[WC] TiNbGe4 (#22): volume = 15.8 Å3/atom
[PET-OMat-S (machine-learned potential)] ordered AlP0.8As0.2 (#160): volume = 21.4 Å3/atom
[DFT (PBEsol)] MnFeGa2F10 (#12): volume = 12.9 Å3/atom
[DFT (PBE)] ilmenite-type LN (#148): volume = 11.4 Å3/atom; vs measured: volume 11.26 Å³/atom (diffraction)
[DFT (PBEsol)] K2PdBrCl3 (#38): volume = 29.5 Å3/atom
[non-SCC DFTB (tight binding)] Si2CN4 (#41): volume = 11.8 Å3/atom
[DFT (PBEsol)] B2 TiZn (Pm-3m): volume = 14.9 Å3/atom
[PET-OMat-S (machine-learned potential)] RuIrPtNiAl4 (#47): volume = 13.4 Å3/atom
[PET-MAD-S 1.6 (machine-learned potential)] PdNiSi2 (#26): volume = 13.3 Å3/atom
[r2SCAN meta-GGA] Sr2SeS (P4/mmm): volume = 29.3 Å3/atom
[DFT (PBE)] Al2CS (#160): volume = 15.7 Å3/atom
[r2SCAN meta-GGA] Ga6P3Sb2As (#6): volume = 23.3 Å3/atom
[PET-OMAD-S (machine-learned potential)] Sn4Ge3C (#215): volume = 24.9 Å3/atom
[r2SCAN meta-GGA] LaPtSb (#216): volume = 26.7 Å3/atom
[BLYP+D3(BJ)] zinc-blende CdSe (F-43m): volume = 28.8 Å3/atom; vs measured: CdSe (P63mc): volume 28.05 Å³/atom (diffraction)
[r²SCAN+rVV10] GeSb2S2Te2 (#160): volume = 27.0 Å3/atom
[bond-order (force field)] ordered CdTe0.75Se0.25 (#215): volume = 32.3 Å3/atom
[DFT (PBEsol)] TiGaSb (#43): volume = 17.9 Å3/atom
[MACE-MPA-0 (machine-learned potential)] ZnSc2S4 (#227): volume = 21.0 Å3/atom
[PET-OMAD-S (machine-learned potential)] Si2CGe (P3m1): volume = 15.0 Å3/atom
[PET-OMat-S (machine-learned potential)] HfFeSi (#62): volume = 14.5 Å3/atom
[EAM (force field)] face-centered cubic gold: volume = 17.9 Å3/atom; vs measured: volume 16.96 Å³/atom (diffraction)
[DFT (PBEsol)] TaNb4VN6 (#38): volume = 10.1 Å3/atom
[PET-OMat-S (machine-learned potential)] V12FeCoNi2 (#202): volume = 12.6 Å3/atom